Calculated properties

- Ni2Fe3 [Immm, No. 71]: vdW-DF-cx (remark: doubtful: it includes the strain energy of another functional's geometry) formation energy 0.03 eV/atom
- Ga3AlIn2Sb2As4 [C2, No. 5]: GGA-PBEsol formation energy -0.19 eV/atom
- CsCl-type RuTi: GGA-PBE formation energy -0.73 eV/atom; vs expt.: formation enthalpy -154 kJ/mol (by calorimetry)
- Sb2Se3 [Pnma]: PBE+rVV10L (remark: doubtful: it includes the strain energy of another functional's geometry) formation energy -0.26 eV/atom; vs expt.: formation enthalpy -127.9 kJ/mol (powder, 298.15 K, direct-synthesis block calorimetry)
- GaLiTe2 [R3m, No. 160]: SevenNet-l3i5 (machine-learned potential) formation energy -0.55 eV/atom
- Fe3Co2Ni7 [P2/m]: r²SCAN formation energy -0.12 eV/atom
- RuB2 [Pmmn, No. 59]: MACE-MPA-0 (machine-learned potential) formation energy -0.31 eV/atom
- SiGeS2Se2 [P21/m]: SevenNet-l3i5 (machine-learned potential) (remark: doubtful: it includes the strain energy of another functional's geometry) formation energy -0.25 eV/atom
- Ge3Si3N8 [C2, No. 5]: LDA formation energy -0.87 eV/atom
- NbTaY2O8 [P-1, No. 2]: MACE-MPA-0 (machine-learned potential) formation energy -3.27 eV/atom
- YSc2AlN4 [P2/m]: GGA-PBEsol (remark: doubtful: it includes the strain energy of another functional's geometry) formation energy -1.69 eV/atom
- GeSb2SeTe3 [R3m, No. 160], two-dimensional structure, layer number N = 1: MACE-MPA-0 (machine-learned potential) (remark: doubtful: it includes the strain energy of another functional's geometry) formation energy -0.17 eV/atom
- Sn4Sr [Cmcm, No. 63]: GGA-PBEsol formation energy -0.39 eV/atom
- Co3S4 [Fd-3m]: SevenNet-0 (machine-learned potential) formation energy -0.46 eV/atom; vs expt.: formation enthalpy -359.2 kJ/mol (298 K)
- SnBa3O5 [I4/mcm, No. 140]: GGA-PBEsol formation energy -2.38 eV/atom
- NiFe3B2 [Fmm2, No. 42]: GGA-PBEsol formation energy -0.34 eV/atom
- SnSi4C3Ge2 [R3m, No. 160]: r²SCAN (remark: doubtful: it includes the strain energy of another functional's geometry) formation energy 0.39 eV/atom
- AlB3As4 [P-43m, No. 215]: GGA-PBEsol formation energy 0.08 eV/atom
- PtHfS2Se2 [Imm2, No. 44]: PET-OMat-S (machine-learned potential) formation energy -0.84 eV/atom
- CsRbSb2O6 [Fm-3m]: SevenNet-0 (machine-learned potential) formation energy -1.35 eV/atom
- L12 Ni3Mn: LDA (remark: doubtful: it includes the strain energy of another functional's geometry) formation energy -0.03 eV/atom
- BiAg2O3 [Pc, No. 7]: revPBE (remark: doubtful: it includes the strain energy of another functional's geometry) formation energy -0.40 eV/atom
- Ag4BrCl3 [P-43m]: r2SCAN+D3(BJ) formation energy -0.56 eV/atom
- TaHfSi4 [Pmma, No. 51]: AM05 (remark: doubtful: it includes the strain energy of another functional's geometry) formation energy -0.53 eV/atom
- SnS2 [Fd-3m, No. 227]: PW91 (remark: doubtful: it includes the strain energy of another functional's geometry) formation energy -0.39 eV/atom; vs expt.: SnS2 (P-3m1): formation enthalpy -0.577 eV/atom (298 K)
- rhombohedral Ca3SiO5 [R3m, No. 160]: optB88-vdW (remark: doubtful: it includes the strain energy of another functional's geometry) formation energy -3.33 eV/atom; vs expt.: formation enthalpy -2929 kJ/mol (hatrurite, 298 K)
- Al2Ga2N3P [P3m1, No. 156]: LDA (remark: doubtful: it includes the strain energy of another functional's geometry) formation energy -0.90 eV/atom
- TaHfS2Se2 [P2/m, No. 10], two-dimensional structure, layer number N = 1: PBE+D3(BJ) formation energy -1.11 eV/atom
- AlIn5N6 [P31m, No. 157]: GGA-PBEsol formation energy -0.26 eV/atom
- Cu2SeO5 [C2/m]: MACE-MPA-0 (machine-learned potential) formation energy -0.71 eV/atom
- Ga3Al2BP6 [Cm]: PET-OMAD-S (machine-learned potential) formation energy -0.39 eV/atom
- MoWS4 [Pmma, No. 51]: LDA (remark: doubtful: it includes the strain energy of another functional's geometry) formation energy -1.07 eV/atom